Computed values

According to r²SCAN, KYS2 (R-3m) (in the KLaS2 lattice) has a reciprocal of the direction-averaged inverse hole effective mass of 1.943 m_0, a polycrystalline shear modulus in the Voigt-Reuss-Hill approximation of 22.82 GPa, an E_VRH of 53.38 GPa, an elastic stiffness coefficient c11 of 67.95 GPa and an elastic stiffness coefficient c12 of 11.97 GPa. According to r²SCAN+D3(BJ), SnI3 (R-3) has a calculated min. direct gap of 2.019 eV. According to r²SCAN-L, BaFeRhO6 (P312) (at a pressure of 3 GPa) (remark: doubtful) has a maximum spin magnetic moment on a single atom of 2.027 μB. At the LDA level, Cs2CdAsH (P21/m) (remark: doubtful) shows a reciprocal of the direction-averaged inverse hole effective mass of 2.916 m_0. According to r²SCAN+rVV10, Rb3MnCl5 (I4/mcm) has a cell volume per atom of 29.8 A^3/atom. According to optB86b-vdW, Al6NP4As (P3m1) has a calculated min. direct gap of 0.242 eV. At the PET-OMat-S (machine-learned potential) level, NbRuCu4 (F-43m) shows a polycrystalline shear modulus in the Voigt-Reuss-Hill approximation of 70.83 GPa, an E_VRH of 188.3 GPa, an elastic stiffness coefficient c11 of 308.0 GPa, an elastic stiffness coefficient c12 of 121.4 GPa, an elastic stiffness coefficient c44 of 58.86 GPa and a ν_VRH of 0.329. According to PBEsol, Zn3InBiSe6 (R3) (remark: doubtful) has a reciprocal of the direction-averaged inverse hole effective mass of 0.621 m_0. At the HSE06 level, Sc3Y2Ga2N7 (R3m) (at 3 GPa) shows a calculated min. direct gap of 2.075 eV. At the AM05 level, Ru8Cu (I4/mmm) shows a calculated energy gap of 0.00 eV. According to PBEsol+SOC, U2TlSe6 (Immm) has a net spin moment of 0.30 μB/atom. At the HSE06 level, SrPdSe (I41md) (on the lattice of SrPdTe) shows a calculated energy gap of 0.42 eV. At the rVV10 level, chromium selenide bromide (CrSeBr) (C2/m) (spin spiral with a rotation angle of 120°) shows an average nearest-neighbor distance ⟨dNN⟩ of 2.547 angstrom. At the MS-PBEl level, Co2PtSiGe (Amm2) (at 6 GPa) shows a density of states within about 0.4 eV of the Fermi energy of 0.460 states/eV per atom and a maximum spin magnetic moment on a single atom of 1.318 μB. According to optB88-vdW, PtCu3 (Pmm2) has a density of states within about 0.2 eV of the Fermi energy of 0.342 states/eV per atom and a Fermi-surface average of vF of 6.395 10⁵ m/s. According to PBEsol, SrAsH (R3m) ((0001)-plane biaxial strain: -1.5%) has a photon energy at which the absorption coefficient reaches 10 μm⁻¹ of 1.638 eV, an optical reflectance for 589 nm light of 33.54 %, a n(589 nm) of 3.460, an extinction coefficient k at 589 nm of 0.965, a n(193 nm) of 1.649 and an extinction coefficient k at 193 nm of 1.845. At the PET-MAD-S 1.6 (machine-learned potential) level, Ga2Al4Sb5As (Cm) shows a cell volume per atom of 28.2 A^3/atom. At the HSE12s level, Hf2Mo (C2/m) shows a density of states within about 0.2 eV of the Fermi energy of 0.695 states/eV per atom. According to r²SCAN+rVV10, Ti2NbMoSe8 (Cm) has a density of states within about 0.4 eV of the Fermi energy of 0.413 states/eV per atom, a spin polarization P close to the Fermi level of 9.42 % and a maximum spin magnetic moment on a single atom of 0.728 μB. At the SevenNet-0 (machine-learned potential) level, ordered Hf0.75Ti0.25Pd3 (P-3m1) shows a formation energy from the elements of -0.81 eV per atom. At the RPA@r²SCAN level, divanadium carbide (V2C) (P-3m1) shows a formation energy from the elements of -0.50 eV per atom. In experiments on V2C (phase not stated), the formation enthalpy is -147.5 kJ/mol, or -0.5096 eV/atom (298 K). According to r²SCAN, Nb2VPd12 (I4/m) has a crystal density of 11.15 g cm⁻³, an average nearest-neighbor distance ⟨dNN⟩ of 2.730 angstrom, a unit cell dimension a of 6.257 angstrom, a c lattice constant of 11.52 angstrom and an average Nb-site bond length (12 nearest neighbors) of 2.770 angstrom. According to HSE06, ordered Hf0.5Ti0.5O2 (Cmmm) has a formation energy from the elements of -3.45 eV per atom. Experimentally, HfTiO4 (orthorhombic alpha-PbO2 type, disordered, Pbcn) has a formation enthalpy of -2034 kJ/mol, or -3.513 eV/atom (powder, 298 K, oxide-melt solution calorimetry with tabulated oxide enthalpies). According to r²SCAN+D4, C10H2I2O2S2 (P21/c) (at 1.5 GPa) has a cell volume per atom of 14.8 A^3/atom. Experiment gives C10H2I2O2S2 (P21/c) at ambient pressure a volume of 16.37 Å³/atom (93 K, diffraction). At the HSE06 level, Ti4Rh4Sb3As (P-43m) shows a calculated min. direct gap of 1.515 eV and a reciprocal of the direction-averaged inverse hole effective mass of 0.572 m_0. At the rVV10 level, hexagonal close-packed argon (at a pressure of 1 GPa) (remark: doubtful: two programs disagree under rVV10) shows a reciprocal of the direction-averaged inverse hole effective mass of 2.044 m_0. According to MACE-MPA-0 (machine-learned potential), CoGa2Al6 (P-62m) has a polycrystalline shear modulus in the Voigt-Reuss-Hill approximation of 21.44 GPa, an E_VRH of 59.07 GPa, an elastic stiffness coefficient c11 of 120.4 GPa, an elastic stiffness coefficient c12 of 71.87 GPa, an elastic stiffness coefficient c13 of 69.48 GPa and an elastic stiffness coefficient c33 of 82.04 GPa. According to HSE06, Mg2ZnBN3 (P63/mmc) ((0001)-plane biaxial strain: -1.5%) has a calculated energy gap of 2.17 eV. According to HSE06, Nb4Mo3Ni2 (P-3m1) (in the Nb4Mo3Ru2 lattice) has a calculated energy gap of 0.00 eV. According to LDA, Sc3CoZn2 (P4/mmm) has a net spin moment of 0.00 μB/atom. At the PBEsol+D3(BJ)-ATM level, Nb2AlN (P63/mmc) ((10-10)-plane biaxial strain: -2.4%) shows a calculated energy gap of 0.00 eV. According to r²SCAN, SrSnTi2O6 (R3) has a Debye temperature from elastic constants of 402.4 K.